Simulation summary

Calculations on NaSr₅Mn₆O₁₈ (P6₃) with r2SCAN meta-GGA yield a shear modulus G of 73 GPa and a Young's modulus E of 186 GPa.
Calculations on a (001)-oriented surface of Rb₄La₄Ta₆ReSbO₂₈ (P1) with r2SCAN meta-GGA yield a surface energy per unit area of 0.3 J m⁻².
Calculations on OsAsP (Pmn21) with r2SCAN meta-GGA yield a calculated density of 10.31 g/cm3, an energy relative to competing phases of 3 meV per atom and an E_coh of 5.23 eV per atom.
With r2SCAN meta-GGA, we obtain for ScTaIr2SnTe (P-4m2) a magnetic moment of 0.0 μ_B/atom.
With r²SCAN+rVV10, we obtain for a (110)-oriented surface of half-Heusler ScNiSb (spin polarization neglected) a surface energy per unit area of 1.7 J m⁻².
With r2SCAN meta-GGA, we obtain for LiSn₄Se₈ (R3m) a calculated density of 5.41 g/cm3, an energy relative to competing phases of 19 meV per atom, an E_coh of 3.21 eV per atom and an electronic DOS g(EF) of 0.14 per eV per atom.
With BEEF-vdW, we obtain for Sc4Zr2Ti3Al19 (P4/mmm) (remark: the magnetic order is undecided) a magnetic moment of 0.0 μ_B/atom.
With r²SCAN+rVV10, we obtain for Sr2BiI (C2/c) an incompressibility of 26 GPa.
With r2SCAN meta-GGA, we obtain for Sr₃Al(BO₃)₃ (R3̄) a calculated density of 4.25 g/cm3, an energy relative to competing phases of -9 meV per atom and an E_coh of 6.40 eV per atom.
With HSE06 hybrid DFT, we obtain for Sr9Bi2Te6 (P-31m) a calculated bandgap of 0.9 eV.
With r2SCAN meta-GGA, we obtain for AgF (P63/mmc) a formation energy of -1.2 eV per atom. Experimentally, AgF (Fm-3m) has a formation enthalpy of -205 kJ/mol (at 298 K, from a thermochemical table).
With r2SCAN meta-GGA, we obtain for ordered SiSe₀.₅S₁.₅ (P2₁/c) an incompressibility of 11 GPa.
Calculations on BaReO₃ (Pm3̄m) with r2SCAN meta-GGA yield a volume of 13 A^3/atom.
With r2SCAN meta-GGA, we obtain for Ni2Pd4Cu3In3 (P4/mmm) (remark: the magnetic order is undecided) a magnetic moment of 0.0 μ_B/atom.
With r2SCAN meta-GGA, we obtain for AcAl4 (Imma) a r.m.s. velocity on the Fermi surface of 6.76 10⁵ m/s, an intraband plasma frequency for a-axis polarisation of 5.39 eV, a plasma frequency along the b axis of 3.59 eV and a plasma frequency for light polarized along c of 4.01 eV.
With r²SCAN+rVV10, we obtain for Li₂VF₆ (R3̄) a volume of 10 A^3/atom.